DFT results

Crystal  Space group  System  Functional  Cell volume per atom [Å^3/atom]  observed
Li2HgGeS2Se2  Fmm2, No. 42  +1% biaxial strain in the (001) plane  r2SCAN  23.1  -
Ni2GaSnAl  Cm  -  r2SCAN  14.9  -
tetragonal InPtSi  P4/nmm, no. 129  under uniaxial strain of +0.75% in the [110] direction  r2SCAN  18.7  -
orthorhombic ordered GeS<sub>0.25</sub>Se<sub>0.75</sub>  Cmmm, no. 65  -  r2SCAN  21.5  -
hexagonal PdSi (palladium monosilicide)  P6<sub>3</sub>/mmc, no. 194  at p = 3 GPa  PBEsol  15.1  PdSi (Pnma) at ambient pressure: volume 14.65 Å³/atom (diffraction)
tetragonal BiSY  P4/nmm, no. 129  -  PET-OMAD-S (machine-learned potential)  24.7  -
Y2O3  Pbca  -  r2SCAN  14.3  Y2O3 (Ia-3): volume 14.90 Å³/atom (295 K, diffraction)
trigonal BeCd<sub>5</sub>Te<sub>6</sub>  P3m1, no. 156  +2.4% biaxial strain parallel to (11-20)  PBEsol  32.7  -
tetragonal ordered Ni<sub>3</sub>Si<sub>0.5</sub>Ge<sub>0.5</sub>  P4/mmm, no. 123  ordering with P4/mmm symmetry, 33% of pairs unlike  r2SCAN  10.7  -
CdZn4SeTe4  Imm2  -  r2SCANh  28.5  -
monoclinic BeCu<sub>4</sub>Ge<sub>2</sub>Se<sub>6</sub>Te<sub>2</sub>Zn  Pm, no. 6  -1.6% biaxial strain parallel to (001)  r2SCAN  21.9  -
orthorhombic RuScTi  Pmmm, no. 47  -  r2SCAN-L  17.1  -